| crystal | symmetry | system | experiment | theory | remark | result |
|---|---|---|---|---|---|---|
| zinc-blende GaP(110) surface | F-43m, No. 216 | 3.8 Å film | ionisation energy = 6.01 eV ((110) face) | DFT-PBEsol | - | ionization potential 5.57 eV |
| 9R-ZnS(11-20) surface | - | 5.6 Å film | bulk ZnS (sphalerite, F-43m): band gap = 3.6 eV | HSE06+D3(BJ) | - | calculated band gap 3.89 eV |
| SnGeSi2O8 | Immm | - | - | DFT-PBEsol | - | calculated widest gap near the Fermi level 2.449 eV; calculated gap between filled and empty levels 2.449 eV |
| CuPt-ordered Ga2AsSb | R3m | (11-20) surface, 8.5 Å film | - | optB88-vdW | - | electron affinity 4.01 eV |
| NiCoGeSi | P21, No. 4 | - | - | DFT-PBE | - | density of states within about 0.2 eV of the Fermi level 0.443 states/eV per atom |
| Ta2HfV2C5(010) surface | Immm, No. 71 | 8.8 Å film | - | DFT-PBEsol | - | density of states within about 0.2 eV of the Fermi level 0.373 states/eV per atom |
| Cu | - | (001)-oriented film, about 11 Å thick, with Pd for the outermost Cu | - | PW91 | - | work function 5.19 eV |
| rutile-type IrO2(100) surface | - | 6.7 Å film | - | MACE-MPA-0 (machine-learned potential) | - | surface energy 1.70 J/m² |
| ordered AlP0.5Sb0.5(11-20) surface | R3m, No. 160 | 8.2 Å film | - | HSE06@PBE | - | calculated band gap 1.46 eV |
| ZrBeB(11-20) surface | P-6m2, No. 187 | 8.5 Å film | - | DFT-r2SCAN | - | work function 3.74 eV |
| L10 PdFe(110) surface | - | 3.8 Å film | - | DFT-PBE | - | mean distance to the nearest neighbour 2.539 Å; distance between the film's outermost nuclei 1.955 Å; shortest distance between two atoms 2.490 Å |
| TiO2(B) | C2/m, No. 12 | (001)-oriented surface, 6.3 Å film | TiO2 (rutile, P42/mnm): electron affinity = 4 eV (single crystal, derived from Au barrier height, assuming effective mass 9 m0, Au Schottky barrier) | DFT-PBE | - | electron affinity 4.32 eV |
| Pb4SnS3Te2 | I4mm | (010) surface, 12.5 Å film | - | DFT-PBE | - | ionization potential 3.97 eV |
| ScLaY2Si4O14 | C2, No. 5 | - | - | DFT (LDA) | doubtful | mean electron mass 2.27 electron masses |
| MgRbBO3 | P63/mmc, No. 194 | substitutional Si on the B site, 1 in 6 | - | PBEsol+D3(BJ) | - | calculated gap between filled and empty levels 1.163 eV |
| ordered CdSe0.4Te0.6(100) surface | I-4m2, No. 119 | 6.7 Å film | - | DFT-PBEsol | - | electron affinity 4.04 eV |